DFT results

trigonal Ba$_{3}$ZrSn$_{2}$O$_{9}$ in P-3m1, $\mathrm{Vac_{Sn}}^{0}$, 45-atom cell by PBEsol → cell spin magnetic moment 4 μ_B, largest on-site spin moment 0.383 μ_B
monoclinic NaHfGa$_{8}$ in C2/m, (010) face, 6.7 Å film by PBE → N(E) within ~0.2 eV of E$_{F}$ 0.466 states/eV per atom
ordered Hg$_{0.5}$Cd$_{0.5}$Se, (11-20) slab, about 9 Å thick, with Te for the outermost Se by PBE → electron affinity χ 4.18 eV
monoclinic AlCu in C2/m, $\mathrm{Cu_{Al}}^{0}$, 36-atom cell by r2SCAN (remark: doubtful) → N(E) within ~0.4 eV of E$_{F}$ 0.322 states/eV per atom
Be4NiSi in F-43m by PBEsol (remark: doubtful) → N(E) within ~0.4 eV of E$_{F}$ 0.253 states/eV per atom
monoclinic Sc$_{2}$InAlN$_{4}$ in C2/m by PET-MAD-S 1.6 (machine-learned potential) → bulk elastic modulus 209 GPa
monoclinic BiSbTe$_{3}$ in C2/m, freestanding sheet, 1 layer by r2SCAN+D3(BJ) → electron affinity χ 4.17 eV
rhombohedral ordered Hf$_{0.2}$Ti$_{0.8}$N in R-3m by PBEsol → ΔH$_{f}$ -1.89 eV/atom
tetragonal Cu$_{2}$TlTe$_{2}$ in I4/mmm, (100) face, 7.8 Å film by LDA → calculated band-gap energy 0.00 eV
orthorhombic MgSiN$_{2}$ in Pna2$_{1}$, (010) face, 16.2 Å film by PET-OMat-S (machine-learned potential) → surface energy 1.95 J/m^2
beta-Ge$_{3}$N$_{4}$ in P6$_{3}$/m, (0001) face, 7.8 Å film by HSE06@PBE → calculated min. direct gap 1.767 eV
Mg6ZnCdO8 in Cm by MACE-MPA-0 (machine-learned potential) → ΔH$_{f}$ -2.40 eV/atom
trigonal ordered GaTe$_{0.5}$Se$_{0.5}$ in P-3m1, freestanding sheet, 3 layers by r2SCAN+D4 → calculated band-gap energy 1.02 eV; vs measured: GaTe0.5Se0.5 (alloy, monoclinic, C2/m): band gap 1.8 eV (nanostructure, photoluminescence)
monoclinic ordered Mg$_{0.5}$Zn$_{0.5}$Cl$_{2}$ in P2/m, freestanding sheet, 1 layer by PBE+D3(BJ) → mean nearest-neighbour distance 2.483 Å, thickness between the outermost atoms 2.780 Å, cell parameter a 3.584 Å, length of lattice vector b 6.201 Å
tetragonal BaSrTi$_{2}$O$_{6}$ in I4mm, $\mathrm{Vac_{Ba}}^{0}$, 40-atom cell, from the pure elements by TPSS (remark: doubtful: it includes the strain energy of another functional's geometry) → formation energy 9.08 eV
hexagonal NaLiO in P6$_{3}$/mmc, $\mathrm{Vac_{Li}}^{0}$, 24-atom cell, from the pure elements by PBE+D3(BJ) (remark: doubtful: it includes the strain energy of another functional's geometry) → formation energy 3.28 eV
hexagonal AgAl in P-6m2, (11-20) face, 10.4 Å film by PBE+D3(BJ) → work function Φ 4.06 eV
Pb2SeTe in P-1, neutral Pb vacancy (next to 2 Se and 4 Te), 24-atom cell, from the pure elements by PBEsol → formation energy 1.84 eV
orthorhombic In$_{2}$Al$_{2}$As$_{2}$PSb in Amm2 by r2SCAN → highest Γ-point phonon frequency of the simulation cell 358.6 1/cm, mixing enthalpy with respect to Amm2 In$_{2}$Al$_{2}$P$_{3}$Sb and Amm2 In$_{2}$Al$_{2}$As$_{3}$Sb 6.373 meV/atom
rhombohedral ScInO$_{3}$ in R-3, (0001) face, 9.5 Å film by RPBE → electron affinity χ 2.89 eV
orthorhombic ordered Hf$_{0.5}$Zr$_{0.5}$As$_{2}$ in Pmn2$_{1}$, (100) face, 5.5 Å film by PBEsol → work function Φ 4.60 eV
W3MoSi8 in Cmmm by MACE-MPA-0 (machine-learned potential) → bulk elastic modulus 294 GPa
MnBiSbTe4 in R3m, sheet, 2 layers by PBE+D3(BJ) → total magnetic moment per atom 0.71 μB/atom
tetragonal ordered In$_{0.25}$Ga$_{0.75}$Te in I-42m by LDA → volume per atom 26.8 Å^3/atom
orthorhombic Au$_{2}$O$_{3}$ in Fdd2, (010) face, 9.6 Å film by HSE06@PBE → calculated min. direct gap 1.367 eV
monoclinic ZrSiGeO$_{6}$ in P2 by PBE → electron band mass 0.75 m₀
trigonal FeCl$_{3}$ in P312 by rev-vdW-DF2 → total magnetic moment per atom 1.25 μB/atom
rhombohedral LuOF in R-3m, (0001) face, 6.2 Å film by LDA → valence band maximum below the vacuum level 6.83 eV
β-InSe in P63/mmc by HSE06@PBE → calculated min. direct gap 1.069 eV; vs measured: band gap 1.34 eV (single crystal, 17 K, optical absorption edge)
orthorhombic PtSi in Pnma, (001) face, 9.0 Å film by PBE → surface energy 1.45 J/m^2
AlGa2N3 in Cmc21 by r2SCAN+D3(BJ) → polycrystalline transverse sound velocity 4.778 km s⁻¹, Debye temperature (elastic) 711.7 K
triclinic SnGe$_{4}$CSi$_{14}$ in P1 by r2SCAN+SOC → electron band mass 0.28 m₀